DFT results

formula  space group  lab value  theory  result
rhombohedral InAsTe2  R-3m  -  HSE06+D3  E_f -0.08 eV per atom
AcN  P63mc  -  HSE06  volume 24.7 Å^3/atom
Tl2Te  P63/mmc  Tl2Te (C2/c): volume 32.68 Å³/atom (293 K, diffraction)  r2SCAN+rVV10  volume 36.3 Å^3/atom
monoclinic BaAl2Si2O8  C2/c  -  r2SCAN  magnetic moment 0.00 μB per atom